How well do first-principles methods describe RbAg5Se3 (P4/nbm)?

Volume: calculated: r2SCAN 22.92 Å³/atom; r²SCANh 22.97 Å³/atom; r²SCAN+rVV10 22.24 Å³/atom | experiment: 22.83 Å³/atom (diffraction)